DFT results

With PBEsol, we obtain for Ce4Ni3Pt (space group Pmm2) (compare: mixture) a volume in PBEsol of 20.16 Å³ per atom, a formation energy in PBEsol of -0.404 eV per atom and a largest moment on an atom in PBEsol of 0.11 μB.

Calculations on Ni1 Rh5 Ta2 (space group Pbam) (compare: elements) with PBEsol yield a volume in PBEsol of 13.88 Å³ per atom and a formation energy in PBEsol of -0.582 eV per atom.

With PBEsol, we obtain for As2 Co1 Zr6 (space group P-62m) (compare: mixture) a volume in PBEsol of 18.74 Å³ per atom and a formation energy in PBEsol of -0.795 eV per atom.

With PBEsol, we obtain for Sr3Ca2Bi3 (space group P63/mcm) (compare: mixture) a volume in PBEsol of 34.56 Å³ per atom, a formation energy in PBEsol of -0.911 eV per atom and a largest moment on an atom in PBEsol of 0.06 μB.

With PBEsol, we obtain for chalcopyrite MgSnSb2 (compare: mixture) a volume in PBEsol of 34.33 Å³ per atom and a formation energy in PBEsol of -0.094 eV per atom.

With PBEsol, we obtain for Li1 Pt7 (space group Fm-3m) (compare: mixture) a volume in PBEsol of 14.55 Å³ per atom and a formation energy in PBEsol of -0.245 eV per atom. Experimentally, Li1 Pt7 (Fm-3m) has a volume of 14.41 Å³/atom (diffraction).

With PBEsol, we obtain for Hf1 N1 Ta2 (space group P4/nmm) (compare: mixture) a volume in PBEsol of 14.82 Å³ per atom and a formation energy in PBEsol of -0.900 eV per atom.

With PBEsol, we obtain for Cu1 Fe2 Ge2 (space group Pmma) (compare: mixture) a volume in PBEsol of 12.69 Å³ per atom, a formation energy in PBEsol of -0.152 eV per atom and a largest moment on an atom in PBEsol of 1.28 μB. In the lab, Cu1 Fe2 Ge2 (Pmma) shows a volume of 13.39 Å³/atom (diffraction).

Calculations on beta′-TaRu (compare: elements) with PBEsol yield a volume in PBEsol of 15.49 Å³ per atom and a formation energy in PBEsol of -0.291 eV per atom. Measurements on it find a volume of 15.96 Å³/atom (diffraction).

Calculations on Ta4N5 (space group I4/m) (compare: mixture) with PBEsol yield a volume in PBEsol of 11.01 Å³ per atom and a formation energy in PBEsol of -1.261 eV per atom.

With PBEsol, we obtain for La1 Mg1 Sn2 (space group I-42m) (compare: mixture) a volume in PBEsol of 26.51 Å³ per atom and a formation energy in PBEsol of -0.613 eV per atom.

Calculations on Bi1 Y1 Zr1 (space group I4/mmm) (compare: mixture) with PBEsol yield a volume in PBEsol of 25.54 Å³ per atom, a formation energy in PBEsol of -0.654 eV per atom and a largest moment on an atom in PBEsol of 0.00 μB.